Computed values

| Formula | Space group | Case | Functional | Remark | Result | measured |
|---|---|---|---|---|---|---|
| zinc blende GaN | - | - | revPBE | without LO-TO splitting | highest phonon wavenumber at q = 0 (without LO–TO splitting) 547 cm⁻¹ | highest zone-centre phonon 552 cm⁻¹ |
| SiO2 | I41/amd | at 4 GPa | BKS (force field) | - | V/N 8.1 Å3/atom | SiO2 (P3221) at ambient pressure: volume 12.58 Å³/atom (298 K, diffraction) |
| ordered SnS0.5Se0.5 | Pmn21, orthorhombic | - | r2SCAN+rVV10 | - | a 4.038 Å; cell parameter along the b axis 11.35 Å; cell parameter along the c axis 4.524 Å; crystallographic density Dx 5.582 g/cc; mean nearest-neighbour distance 2.688 Å | - |
| Zr2TiSiO8 | I-4m2, tetragonal | biaxially strained by -1% in the (001) plane | MACE-MPA-0 (machine-learned potential) | - | V/N 11.9 Å3/atom | - |
| ordered Hf0.5Zr0.25Ti0.25O2 | P-42m, tetragonal | biaxially strained by -1.2% in the (001) plane | r²SCAN | - | V/N 10.6 Å3/atom | - |
| intermetallic HfMo | Pm-3m, cubic | at the lattice parameters of TiMo | r²SCAN | - | electronic density of states near the Fermi level (within about 0.2 eV) 1.393 states/eV per atom; mean Fermi speed 5.284 10⁵ m/s | - |
| ordered In0.5Ga0.5N | P3m1, trigonal | - | GFN1-xTB (tight binding) | without LO-TO splitting | highest phonon wavenumber at q = 0 (without LO–TO splitting) 466 cm⁻¹ | - |
| SiSn | I-4m2 | - | GGA-PBEsol | - | a 5.299 Å; cell parameter along the c axis 2.990 Å; crystallographic density Dx 5.806 g/cc; mean nearest-neighbour distance 2.753 Å; minimum first-shell distance around Sn 2.753 Å; maximum distance from Sn to its first-shell neighbors 2.990 Å | - |